Calculated properties

| Crystal | Symmetry | Method | V/N [Å^3/atom] | measured |
|---|---|---|---|---|
| Rb4GeO4 | P-1, #2 | r2SCAN meta-GGA | 21.2 | Rb4GeO4 (P21/c): volume = 20.65 Å³/atom (diffraction) |
| orthorhombic palladium disulfide | Pbca, #61 | rev-vdW-DF2 | 18.9 | volume = 18.99 Å³/atom (diffraction) |
| AlIn3Se10 | P1, #1 | rev-vdW-DF2 | 27.0 | - |
| Ti8N3O2 | C2/m | MACE-MPA-0 (machine-learned potential) | 11.5 | - |
| hafnium lead carbide MAX phase | - | MACE-MPA-0 (machine-learned potential) | 17.9 | - |
| Ca3Pt4Si2 | C2/m, #12 | r²SCAN+SOC | 19.8 | - |
| Sc2PdAg | Fm-3m | r2SCAN meta-GGA | 18.8 | - |
| LiHfZrN3 | C2/m, #12 | r2SCAN meta-GGA | 11.6 | - |
| Mn2Co8Al3In3 | Pm, #6 | SevenNet-0 (machine-learned potential) | 13.0 | - |
| CuAg3Al3 | R3 | DFT (PBEsol) | 15.3 | - |
| TaNbPt4 | Cmmm, #65 | DFT (PBEsol) | 15.9 | - |
| Pu2Rh2In | P4/mbm | PET-OMat-S (machine-learned potential) | 21.1 | - |